DFT results

compound, space group, system, functional, remark, result, experiment
SnSiGe2, P-4m2, "Pb substituting for Si (site 2 of 2), 1 in 6", HSE, -, computed largest energy gap near the Fermi level 0.424 eV; computed E_LUMO − E_HOMO 0.424 eV, -
MnP-type FeAs, Pnma, "(001) surface, 11.8 Å film", HSE, not the ground state, net magnetization 1.0 μB/atom, -
4Hc-TaSe2, P6_3mc, "Hf-for-Ta substitution (HfTa) (site 1 of 2), sublattice concentration 1/16", r2SCAN+D3(BJ), "doubtful: the cells may differ in a second way, such as a distortion that only some of them made, so their differences needn't come from the stated change", energy of substitution -1.1 eV, -
La3Li3Sb4, I-43d, -, MACE-MPA-0 (machine-learned potential), -, G_Hill 27.54 GPa; VRH-averaged elastic modulus E 66.85 GPa; elastic tensor component C11 77.67 GPa; elastic tensor component C12 19.54 GPa; elastic tensor component C44 26.56 GPa; highest phonon frequency at q = 0 for the cell used in the calculation 394.9 cm⁻¹, -
ordered Sc0.4Al0.6N, Imm2, "neutral Sc vacancy defect (VSc), 50-site supercell", HSE, -, computed largest energy gap near the Fermi level 1.384 eV; computed E_LUMO − E_HOMO 1.376 eV; total spin magnetic moment of the cell 3 μB; highest spin moment of any atom 0.559 μB, -
BaZrO3, I4/mcm, -, rigid-ion Morse (force field), doubtful, G_Hill 104.3 GPa; VRH-averaged elastic modulus E 262.3 GPa; elastic tensor component C11 375.9 GPa; elastic tensor component C12 82.82 GPa; elastic tensor component C44 82.81 GPa; Poisson's ratio νH in the Hill approximation 0.258, "BaZrO3 (Pm-3m): shear modulus 103 GPa, Young's modulus 240.5 GPa (polycrystal, 96% dense, 298 K), Poisson's ratio 0.31"
MgLaY, -, "film, in (100) orientation,, t ≈ 8 Å, outermost Mg atoms replaced with In", HSE, doubtful: this k-mesh is coarse for a metal, work function Φ 3.4 eV, -
NaBiHf2O6, C2/m, "N substituting for O (2-fold site), 1 in 18", GGA-PBEsol, -, total spin magnetic moment of the cell 1 μB; highest spin moment of any atom 0.644 μB, -
Ag2SnTe3, Fdd2, -, PET-OMat-S (machine-learned potential), without LO-TO splitting, highest phonon wavenumber at q = 0 (without LO–TO splitting) 177 cm⁻¹, -
ordered In0.4Al0.6N, C2, "Mg-for-Al substitution (MgAl) (site 1 of 2), sublattice concentration 1/9", r2SCAN+rVV10, -, total spin magnetic moment of the cell 1 μB; highest spin moment of any atom 0.169 μB, -
B-V2O5, C2/c, "Sn-for-vanadium substitution (Sn(V)), sublattice concentration 1/12", v2-sregTM, -, computed largest energy gap near the Fermi level 1.670 eV; computed E_LUMO − E_HOMO 0.000 eV, "undoped V2O5 (orthorhombic layered (Pmmn)): optical gap 2.3 eV (single crystal, 300 K, transmission EELS)"
Co4Pd3 (100) surface, Immm, 6.5 Å thick, r²SCAN, doubtful: it includes the strain energy of another functional's geometry, γ_surf 1.9 J m-2, -
RhZn2Al6 (10-10) surface, P-62m, 18.4 Å thick, LDA, -, electronic DOS in a window of about ±0.2 eV centered on the Fermi energy 0.359 states/eV per atom, -
ordered Hg0.2Zn0.8S0.4Te0.6, Cm, -, Stillinger-Weber (force field), -, bulk elastic modulus 80 GPa, -
AlN, Fm-3m, -, r²SCAN, -, harmonic mean of the directional hole effective masses 0.583 m₀, -
GaO (110) surface, Imm2, 8.6 Å thick, HSE, -, computed VBM–CBM gap 0.0 eV, -